{"compound": "BiSBr (bismuth sulfobromide)", "space_group": "P21/m", "system": "freestanding sheet, 3 layers thick", "method": "HISS", "theoretical min. direct gap [eV]": 2.927, "reciprocal of the direction-averaged inverse hole effective mass [m₀]": 1.214, "observed": "BiSBr (Pnma): smallest direct gap = 2.25 eV (nanostructure, optical absorption)"}
{"compound": "PdMgO3", "space_group": "R-3", "method": "DFT (r2SCAN)", "electron effective mass [m₀]": 1.90}
{"compound": "Cu2MnZrS4", "space_group": "Fmm2", "system": "Ga substituting for Mn, 1 in 4", "method": "DFT (r2SCAN)", "remark": "doubtful: the moment doesn't fit the electron count, so bands are partly filled on this k-mesh", "net μ_spin per cell [μ_B]": 4.792, "max. atomic spin moment m_s [μ_B]": 4.180}
{"compound": "V4Rh", "space_group": "C2/m", "method": "SevenNet-l3i5 (machine-learned potential)", "ΔE_f [eV atom⁻¹]": -0.19}
{"compound": "Cd2SSe", "space_group": "Pm", "system": "neutral Se vacancy (site 2 of 3), 24-atom cell, from the pure elements", "method": "DFT-PBEsol", "defect formation enthalpy ΔH_f [eV]": 2.65}
{"compound": "Rh8Ir", "space_group": "I4/mmm", "system": "(001) surface, film thickness 3.8 Å", "method": "DFT-PBEsol", "E_vac − E_F [eV]": 5.38}
{"compound": "Ni3Pd3Ge2Si", "space_group": "P31m", "system": "neutral interstitial nitrogen atom, 27-atom supercell, referenced to the pure elements", "method": "DFT-PBEsol", "defect formation enthalpy ΔH_f [eV]": 3.23}
{"compound": "PdMg4Ba", "space_group": "Pmma", "system": "neutral palladium vacancy, 24-atom supercell, referenced to the pure elements", "method": "PET-MAD-S 1.6 (machine-learned potential)", "defect formation enthalpy ΔH_f [eV]": 2.11}
{"compound": "PtMgLiSb", "space_group": "F-43m", "method": "DFT (r2SCAN)", "a [angstrom]": 6.480, "volumetric mass density [g/cc]": 8.497, "mean NN distance [angstrom]": 2.806, "shortest interatomic contact [angstrom]": 2.806, "observed": "a = 6.308 Å (filled zincblende type)"}
{"compound": "K2HOBr", "space_group": "P21/m", "system": "(100) surface, 12.6 Å film", "method": "hybrid DFT (HSE06)", "film thickness t from the outermost nuclear positions [angstrom]": 10.42, "shortest interatomic contact [angstrom]": 0.961}
{"compound": "SnInO3", "space_group": "P-31m", "method": "DD-r2SCANH", "strong-absorption onset (α = 10 μm⁻¹) [eV]": 4.288, "reflectance R at λ = 589 nm [%]": 9.975, "index of refraction at 589 nm": 1.923, "extinction coefficient κ (λ = 589 nm)": 0.000, "index of refraction at 193 nm": 2.146, "extinction coefficient κ (λ = 193 nm)": 0.706}
{"compound": "In5Ga3Te4Se4", "space_group": "Cm", "system": "sheet, 2 layers", "method": "r2SCAN+D3(BJ)-ATM", "remark": "doubtful", "E_vac − E_CBM [eV]": 4.25}
{"compound": "SnGe3Si9C", "space_group": "Cm", "method": "DFT (r2SCAN)", "electronic density of states near the Fermi level (within about 0.4 eV) [states/eV per atom]": 0.065, "arithmetic mean of the Voigt and Reuss shear moduli [GPa]": 63.94, "VRH Young's modulus [GPa]": 154.8, "ΔH_mix relative to Ge4Si9C (Cm) and Sn4Si9C (Cm) [meV/atom]": 11.71, "Hill-averaged Poisson ratio": 0.211, "longitudinal wave velocity of the polycrystalline aggregate [km s⁻¹]": 6.951}
{"compound": "AgPtPdIrO6", "space_group": "R3", "method": "DFT (LDA)", "theoretical energy band gap [eV]": 0.00}
{"compound": "Ni3PtCo4", "space_group": "R3m", "system": "cobalt-site manganese (site 2 of 4), Mn doping level: 25%", "method": "PBEsol+DMFT", "largest screened d-shell local moment in the paramagnetic phase [μ_B]": 3.187, "maximum instantaneous local moment of a d shell [μ_B]": 3.446}
{"compound": "ordered In0.4Ga0.6P0.2As0.8", "space_group": "Cm", "system": "indium-site cadmium (next to 3 As and 1 P), site fraction 1/6", "method": "rSCAN", "remark": "doubtful: it includes the strain energy of another functional's geometry", "ΔE_sub [eV]": 0.89}